Calculated properties

## zinc-blende cadmium sulphide(110), slab thickness = 18.5 Å
DFT-PBEsol results
conduction band minimum below the vacuum level: 4.7 eV
measured: CdS (P63mc): electron affinity 4.5 eV

## anatase-type tin dioxide(100), slab thickness = 8.0 Å
PBE+D3(BJ) results
ionization potential: 6.8 eV
measured: SnO2 (P42/mnm): ionisation energy 8.6 eV

## orthorhombic B3NP2 (Imm2)
MACE-MPA-0 (machine-learned potential) results
average volume per atom: 10 Å³/atom

## Li2AgP (P63/mmc)
DFT-r2SCAN results
theoretical VBM–CBM gap: 0.0 eV

## Cd5STe4 (R3m)
DFT (LDA) results
unit-cell parameter a: 4.453 Å
c-axis lattice parameter: 54.51 Å

## germanium
LAK results
theoretical VBM–CBM gap: 0.3 eV

## MgZnO2 (P3m1), neutral O vacancy (next to 4 Zn), 32-atom cell, from the pure elements
DFT-r2SCAN results
defect formation energy: 4.2 eV

## orthorhombic dimolybdenum carbide
DFT-PBEsol results
unit-cell parameter a: 4.713 Å
b: 6.009 Å
c-axis lattice parameter: 5.177 Å
density ρ: 9.239 g/cm^3
average nearest-neighbour interatomic distance: 2.085 Å
minimum interatomic distance: 2.085 Å
measured: a = 4.731 Å (powder XRD, on the paper's own axes), density 9.18 g/cm³ (orthorhombic, 298 K)

## WMoS3Te (P3m1), neutral S-on-Mo antisite (site 1 of 2), 36-atom cell, from the pure elements
DFT-PBEsol results
remark: doubtful: it includes the strain energy of another functional's geometry
defect formation energy: 5.7 eV

## orthorhombic Sn2SiGeO8 (Cmmm)
r2SCAN+rVV10 results
average volume per atom: 10 Å³/atom

## rhombohedral titanium molybdenum carbide (TiMoC2) (R-3m), chlorine on the carbon site (ClC), on 1 of 14 sublattice sites
PET-OMat-S (machine-learned potential) results
substitution energy: 0.9 eV

## rhombohedral GeSb2S2Te2 (R3m)
DFT-HSE06 results
theoretical widest band gap in the vicinity of the Fermi level: 0.974 eV
theoretical energy gap between occupied and unoccupied states: 0.974 eV

## rhombohedral silicon (R-3m), biaxially strained by +1% in the (111) plane
SCC-DFTB (tight binding) results
theoretical widest band gap in the vicinity of the Fermi level: 1.157 eV
theoretical energy gap between occupied and unoccupied states: 1.157 eV
measured: unstrained Si (diamond structure, Fd-3m): band gap 1.12 eV

## orthorhombic SnSi3O8 (Cmmm), neutral vacancy on the silicon sublattice (VSi) (site 2 of 2), 24-atom supercell
PBEsol+D3(BJ) results
remark: doubtful: the moment doesn't fit the electron count, so bands are partly filled on this k-mesh
total spin magnetic moment of the cell: 1.269 Bohr magnetons
highest spin magnetic moment among all atomic sites: 0.616 Bohr magnetons

## orthorhombic barium strontium platinum antimonide (BaSrPt2Sb6) (Amm2), (110) surface, slab thickness = 5.3 Å
DFT-PBE results
conduction band minimum below the vacuum level: 3.5 eV

## MnPtSe2S2, nanosheet
DFT (LDA) results
highest spin magnetic moment among all atomic sites: 2.887 Bohr magnetons

## MnP-type nickel germanide(010), slab thickness = 6.9 Å
DFT-PBE results
E_vac − E_F: 4.4 eV

## rhombohedral IGZO (R3m), neutral vacancy on the indium sublattice (VIn), 28-atom supercell
WC results
total spin magnetic moment of the cell: 3 Bohr magnetons
highest spin magnetic moment among all atomic sites: 0.526 Bohr magnetons

## Ga2AlAs3 (Imm2)
MACE-MPA-0 (machine-learned potential) results
E_form: -0.4 eV per atom

## triclinic titanium niobium vanadium oxide (Ti2NbVO8) (P1)
revPBE results
remark: doubtful: the moment doesn't fit the electron count, so bands are partly filled on this k-mesh
highest spin magnetic moment among all atomic sites: 1.427 Bohr magnetons

## hexagonal IrCuAl2 intermetallic (P6_3mc), (10-10) surface, slab thickness = 10.8 Å
DFT-PBEsol results
specific surface energy: 2.2 J/m^2

## baddeleyite-type titanium dioxide(001) (P2_1/c), slab thickness = 7.4 Å
DFT-PBEsol results
ionization potential: 7.7 eV
measured: TiO2 (P42/mnm): ionisation energy 7.57 eV (single crystal, (001) face, UPS work function plus XPS valence-band edge)

## antifluorite lithium oxide(111), slab thickness = 13.4 Å
DFT-PBE results
specific surface energy: 0.5 J/m^2

## orthorhombic molybdenum rhenium sulfide (Mo3ReS8) (Pmm2), neutral vacancy on the sulfur sublattice (VS) (site 1 of 4), 24-atom simulation cell, with respect to the elemental phases
DFT (LDA) results
remark: doubtful: it includes the strain energy of another functional's geometry
defect formation energy: 3.5 eV